With PBEsol, we obtain for cubic perovskite lanthanum ferrite a magnetic moment per atom of 0.65 μ_B/atom. Experimentally, LaFeO3 (orthorhombic perovskite, Pnma) has a saturation moment per atom of 0.0088 μB (single crystal, in a saturating field, weak ferromagnetic moment of canted antiferromagnet, bulk).

Calculations on SnSi2Ge3 [P3m1, #156] (+1% uniaxial strain along [0001], other dimensions held) with SevenNet-l3i5 (machine-learned potential) yield a softest optical mode frequency at q = 0 (negative if unstable) of 53.20 cm^-1.

With rSCAN, we obtain for HfZrO4 [Pc] (on the lattice of HfTiO4) a hole effective mass mh* harmonically averaged over directions of 1.311 m_e.

With PBEsol, we obtain for NbSiC2 [P63mc, #186] a formation energy from the elements of 0.13 eV/atom.

Calculations on PdNi3Ge4 [Pm, #6] with MACE-MPA-0 (machine-learned potential) yield a softest optical mode frequency at q = 0 (negative if unstable) of 86.62 cm^-1.

With PBE+U, we obtain for CaV2P2O10 [Fdd2, #43] a calculated gap between occupied and unoccupied bands at the sampled k-points (may overestimate the band gap, reported as 0 below 0.1 eV) of 1.86 eV.

With GW (G0W0 from PBE), we obtain for cubic perovskite lanthanum aluminate (+1.6% biaxial strain in the (001) plane) a calculated direct gap Eg,dir of 4.747 eV. Measurements on unstrained LaAlO3 (R-3c) find a band gap of 5.6 eV (single crystal, optical measurement).

Calculations on ordered Al0.75In0.25P [P-43m, #215] (+0.5% uniaxial strain along [001]) with PBE+D3(BJ) (remark: without LO-TO splitting) yield a maximum zone-center phonon frequency (no LO-TO splitting) of 436 cm^-1.

Calculations on TlW6O18 [P6mm] with PBEsol yield a formation energy from the elements of -2.16 eV/atom.

Calculations on ordered Ga0.5Al0.5P [R3m, #160] with LDA yield a volume per atom of 19.9 A^3/atom.

Calculations on Ba2ZrTiO6 [Amm2, #38] (-3% biaxial strain in the (001) plane) with PET-OMat-S (machine-learned potential) yield a strain energy Es of 24.94 meV atom⁻¹ and a mean in-plane stress (negative in compression) of -9.577 GPa.

With HSE06@PBE, we obtain for CsTlF3 [Fm-3m, #225] (+1.6% biaxial strain in the (110) plane) a calculated direct gap Eg,dir of 3.922 eV.

With optB88-vdW, we obtain for tantalum diselenide (TaSe2) [P63/mmc, #194] an average DOS within approximately ±0.2 eV of the Fermi level of 0.832 states/eV per atom.

With MACE-MPA-0 (machine-learned potential), we obtain for Y2PTe2Se [P-3m1] a Hill shear modulus of 26.79 GPa, an E_Hill of 70.46 GPa, an elastic constant C11 of 90.49 GPa, an elastic constant C12 of 37.21 GPa, an elastic constant C13 of 55.90 GPa and an elastic constant C33 of 101.2 GPa.

With LDA, we obtain for La2RuAlO6 [P4/mmm, #123] (at 4 GPa) a (V − V0)/V0 of -1.681 %.

With RPBE, we obtain for ordered Zr0.5Ti0.5H [Pmmm, #47] (+2% uniaxial strain along [010]) a volume per atom of 11.9 A^3/atom.

Calculations on ilmenite-type lithium niobate [R-3, #148] with PBEsol (remark: doubtful: it includes the strain energy of another functional's geometry) yield an E − E(R-3c) of 1.45 meV atom⁻¹.

Calculations on PbSi9 [C2, #5] with PBEsol yield a volume per atom of 16.6 A^3/atom.

Calculations on La2ScAlO6 [I4/m, #87] (+2% uniaxial strain along [100]) with PBEsol yield a conduction-band effective mass of 0.69 m_e.

With MACE-MPA-0+D3(BJ) (machine-learned potential), we obtain for Cd2HgS3 [Imm2] (-2.25% biaxial strain in the (001) plane) a volume per atom of 25.3 A^3/atom.

Calculations on a 2D slab of ordered PbS0.5Se0.5 with HSE06@PBE (remark: doubtful) yield a VBM depth below vacuum of 4.56 eV.

Calculations on CsBSe3 [P21/c] (-1% uniaxial strain along [010]) with PBEsol yield a volume per atom of 28.2 A^3/atom. As measured, unstrained CsBSe3 (P21/c) has a volume of 28.56 Å³/atom (diffraction).

Calculations on VTa2NbO8 [Pm, #6] with PBEsol yield an electron spin polarization in an energy window around EF of 34.26 % and a largest atomic spin magnetic moment of 1.451 μB.

With TPSS, we obtain for RbHgCl3 [Pm-3m, #221] an average DOS within approximately ±0.2 eV of the Fermi level of 0.060 states/eV per atom.

With LDA, we obtain for CdMnO2 [P3m1, #156] a magnetic moment per atom of 1.23 μ_B/atom.

Calculations on chromium(III) fluoride (CrF3) [R-3c, #167] with PBEsol yield a volume per atom of 11.6 A^3/atom.

Calculations on LaRh3 [R-3m, #166] (at 6 GPa) with PBE yield an average DOS within approximately ±0.4 eV of the Fermi level of 0.903 states/eV per atom.

Calculations on zirconium monogermanide (ZrGe) [Cmcm, #63] with LAK (remark: doubtful: it includes the strain energy of another functional's geometry) yield a formation energy from the elements of -0.53 eV/atom.

With PBEsol, we obtain for VCo2Al [Fm-3m] a Debye temperature derived from elastic moduli of 577.5 K.

With PBE0@PBE, we obtain for Pb2SnHfO6 [R3m, #160] a calculated electronic band gap of 5.22 eV.

Calculations on Rb2InCuCl6 [Fm-3m, #225] (+2.4% biaxial strain in the (001) plane, other dimensions held) with r2SCAN yield a ⟨dNN⟩ of 2.710 Å, a minimum first-shell coordination distance d_min of Cu of 2.400 Å and a largest Cu–ligand distance in the first coordination shell of 2.635 Å.

With PBEsol, we obtain for Li4Hg2SiGeO8 [Pm, #6] a calculated direct gap Eg,dir of 1.904 eV.